Computed values

Ti$_2$PbB$_2$ (P$\bar{6}$m2) by GGA-PBEsol => formation energy -0.71 eV/atom
Nb$_5$Te$_4$ (I4/m) by r²SCAN => rigidity modulus 42 GPa, elastic modulus 107 GPa
Li2PrNdTe4 (P2/m) by r²SCAN (remark: 4f moments left out) => magnetic moment 0.00 μB/atom
In$_3$Zr$_6$N$_4$ (P6$_3$/mmc) by r²SCAN => calculated bandgap 0.00 eV
Ti$_4$Pb$_2$C$_3$ (P$\bar{3}$m1) by r²SCAN => formation energy -0.69 eV/atom
FePSe (P2$_1$/c) by HSE => calculated direct gap E$_g$^dir 1.20 eV
Fe$_6$AlSb$_3$ (P6$_3$/m) by r²SCAN => Wulff-shape surface energy Σγ_hkl A$_{hkl}$/ΣA_hkl 0.65 J m-2, percentage area of the main crystallographic form in the equilibrium habit 70 %, flatness of the Wulff polyhedron 1, elongation of the Wulff polyhedron 1.95, sphericity Ψ of the equilibrium particle shape 0.88, nanoparticle formation energy (size 5 nm) 0.151 eV/atom
Li$_6$AcSb$_3$ (R$\bar{3}$m) by r²SCAN => magnetic moment 0.00 μB/atom
Zr$_{30}$BeIn$_4$CBi$_{18}$ (0001) surface (P31m) by r²SCAN => specific surface energy 1.02 J m-2
AsSe$_2$ (C2) by G0W0 from r²SCAN => bandgap calculated with G0W0 1.23 eV
BaCu$_2$Te$_2$ (I4/mmm) by r²SCAN => crystallographic density D$_x$ 6.67 g/cm³, atomization energy per atom 3.69 eV/atom
AgAl$_5$Te$_2$Se$_6$ (P2) by the study of doping limits (r²SCAN+rVV10, against HSE06's band edges) => VBM-referenced Fermi energy at the hole-doping limit 0.84 eV, depth of the n-type pinning level below the bottom of the conduction band 0.73 eV, lower of the two doping limits, each measured into the gap from its band edge 0.73 eV
Cs$_3$MgCl$_5$ (I4/mcm) by a hybrid's calculation of manganese's light (HSE06 ΔSCF on r²SCAN+U's structure, scaled to measurement) => emission energy E$_{em}$ of Mn²⁺ 2.26 eV
BaNiO2 (Pnma) by r²SCAN+rVV10 => incompressibility 89 GPa
ZnBe$_2$S$_3$ (Imm2) by r²SCAN+rVV10 => magnetic moment 0.00 μB/atom
Rb$_2$Zr$_6$O$_6$N$_3$ (P6$_3$/mcm) by r²SCAN => magnetic moment 0.00 μB/atom
Li$_3$Au$_5$ (Cmmm), slab: large by r²SCAN (remark: +1.17 eV on another face) => r2SCAN-calculated ΔΔE_ads(H − S) 0.95 eV
ZnHfO3 (R-3) by r²SCAN => formation energy -2.82 eV/atom
NaSc3O5 (C2/m), (100) surface by r²SCAN+rVV10 => ionization potential 5.58 eV
Cu$_3$P$_4$S$_3$I$_3$ (Pnma) by r²SCAN+rVV10 => magnetic moment 0.00 μB/atom
W$_3$B$_2$C$_2$ (P6$_3$/mmc), Cu in dilute solid solution by r²SCAN => Cu solution enthalpy 3.30 eV, Cu solution enthalpy at saturation 3.30 eV, Cu solute misfit volume ΔV -1.0 Å³, solution enthalpy difference (at saturation minus from the element) 0.00 eV
Cs$_{10}$P$_2$Te$_3$ (Cmmm) by r²SCAN => mean atomic volume 50.0 A^3/atom
WC-type molybdenum monophosphide (10$\bar{1}$1) surface by RPBE (remark: on the Mo side of (10−11), next to Mo and P) => DFT-RPBE N$_2$ dissociation barrier starting from the gas-phase molecule 1.68 eV, ΔE‡(N$_2$* dissociation, RPBE) 2.25 eV, RPBE transition-state energy for N$_2$ dissociation 1.68 eV, RPBE dissociative adsorption energy of N$_2$ (adjacent fragments) -0.13 eV
ordered In$_{0.5}$Ga$_{0.5}$N (100) surface (P$\bar{4}$m2) by r²SCAN => specific surface energy 1.69 J m-2
AgCu$_2$TaTe$_2$S$_2$ (I$\bar{4}$m2) by r²SCAN => mean atomic volume 25.9 A^3/atom
La$_7$BiAuTa$_7$O$_{32}$ (P1) by r²SCANh => calculated direct gap E$_g$^dir 2.04 eV, calculated band gap with SOC 2.07 eV, crystallographic density D$_x$ 8.03 g/cm³, E$_{compound}$ − E$_{competing}$ phases 50 meV per atom
SrTa$_2$Se$_4$ (100) surface (Pbcm) by r²SCAN+rVV10 (remark: perhaps lowered by a distortion) => specific surface energy 0.81 J m-2
Mo$_5$N$_3$ (10$\bar{1}$0) surface (P6$_3$/mmc) by r²SCAN => work function 4.50 eV
La$_2$Pd$_6$B (R$\bar{3}$m) by r²SCAN => rigidity modulus 30 GPa, elastic modulus 84 GPa
Zr$_{33}$PdAu$_{11}$C$_{30}$ (P3) by r²SCAN => formation energy -0.85 eV/atom
Fe$_3$Co$_2$Ge$_3$ (P6$_3$/mcm), H$_{i}$ defect by r²SCAN (remark: in a cell of 16 atoms) => binding energy of a single interstitial H atom 0.04 eV, relaxation volume of one H interstitial -0.2 Å³
Tl4RhRu3O14 (R-3m) by r²SCAN => incompressibility 176 GPa